Simulation summary

PBEsol gives Pca2₁ HfO₂ with Gd on 3.12% and Ta on 3.12% of the cation sites (zero pressure, one Hf₃₀GdTaO₆₄ SQS) (remark: not checked against measurements) a lattice parameter a of 5.235 Å, a cell length b of 5.026 Å and a lattice parameter c of 5.050 Å.
r2SCAN+rVV10 gives rutile TiO2 with 2 Al for Ti and 1 O vacancy in 8 formula units (lowest arrangement found, (001) film clamped to the lattice of RuO2, space group Cm, the ideal rutile cell's axes a ≤ b) (remark: not checked against measurements) a lattice parameter a of 4.467 Å, a unit-cell dimension b of 4.467 Å, a c of 2.985 Å, a V_cell/Z of 29.76 Å3 and a maximum deviation of the cell angles from 90° of 1.7 deg.
PBEsol predicts that layered hexagonal (held flat) AlN with Hf on 18.8% of the cation sites and compensating vacancies on 6.25% of the cation sites (stress-free, one quasi-random Al36Hf9N48 cell) (remark: not checked against measurements) has a lattice parameter a of 3.387 Å and a lattice parameter c of 4.270 Å.
r2SCAN+rVV10 gives wurtzite GaN with Ca on 16.7% of the cation sites and Ti on 16.7% of the cation sites ((0001) film at 0% biaxial strain, one quasi-random Ga32Ca8Ti8N48 cell) (remark: not checked against measurements) a lattice parameter a of 3.300 Å and a lattice parameter c of 5.244 Å.
RPBE predicts that CrB-type SrSi (Cmcm) (axes c < a < b) has a lattice parameter a of 4.867 Å, a unit cell dimension b of 11.520 Å and a c of 4.088 Å. When SrSi (Cmcm) is measured, a = 4.83, b = 11.33, c = 4.04 Å (diffraction, on the paper's own axes).
r2SCAN+rVV10 predicts that rock salt ZnO with Na on 16.7% of the cation sites and Al on 16.7% of the cation sites (stress-free, one quasi-random Zn32Na8Al8O48 cell) (remark: not checked against measurements) has a lattice parameter a of 4.245 Å.
LDA predicts that wurtzite Al0.83Sc0.17N with Y on 16.7% of the cation sites (stress-free, one quasi-random Al32Sc8Y8N48 cell) (remark: not checked against measurements) has a lattice parameter a of 3.288 Å and a lattice parameter c of 5.012 Å.
HSE06 gives wurtzite GaN with Mg on 6.25% of the cation sites and W on 2.08% of the cation sites (stress-free, one quasi-random Ga44Mg3WN48 cell) (remark: not checked against measurements) a lattice parameter a of 3.203 Å and a lattice parameter c of 5.189 Å.
r2SCAN gives Pca2₁ HfO₂ ((011) film, biaxial in-plane strain of -2%) (remark: not checked against measurements) a lattice parameter a of 5.142 Å, a cell length b of 5.034 Å and a lattice parameter c of 5.047 Å.
r2SCAN+rVV10 predicts that layered hexagonal phase of GaN containing zinc at 6.25% and molybdenum at 2.08% of the cation sites, constrained to stay flat (zero pressure, one Ga₄₄Zn₃MoN₄₈ SQS) (remark: not checked against measurements) has a lattice parameter a of 3.307 Å and a lattice parameter c of 4.719 Å.
HSE06 gives ZrO₂:Si (Pca2₁, Si on 3.12% of cation sites) (zero pressure, one Zr₃₁SiO₆₄ SQS) (remark: not checked against measurements) a lattice parameter a of 5.287 Å, a cell length b of 5.044 Å and a lattice parameter c of 5.070 Å.
r2SCAN gives Sc5Sn3 (P63/mcm) a lattice parameter a of 8.425 Å and a c of 6.096 Å. Measurements on Sc5Sn3 (P63/mcm) find a = 8.35, c = 6.055 Å (diffraction).
PBEsol predicts that wurtzite AlN:Hf with 6.25% cation-site substitution and 2.08% of cation sites vacant for charge compensation ((0001) layer biaxially strained by +1%, one Al₄₄Hf₃N₄₈ quasirandom cell, no configurational averaging) (remark: not checked against measurements) has a lattice parameter a of 3.179 Å and a lattice parameter c of 4.963 Å.
RPBE gives the Hg-Tl compound Hg₃Tl (Pm-3m) a lattice parameter a of 5.107 Å. In the lab, it shows a = 4.66 Å (L1_2).
PBEsol predicts that zinc-blende-type GaN alloyed with B at a cation fraction of 6.25% (zero pressure, one Ga₄₅B₃N₄₈ SQS) (remark: not checked against measurements) has a lattice parameter a of 4.442 Å.
PBEsol gives layered hexagonal phase of AlN containing magnesium at 16.7% and hafnium at 16.7% of the cation sites, constrained to stay flat (zero pressure, one Al₃₂Mg₈Hf₈N₄₈ SQS) (remark: not checked against measurements) a lattice parameter a of 3.422 Å and a lattice parameter c of 4.275 Å.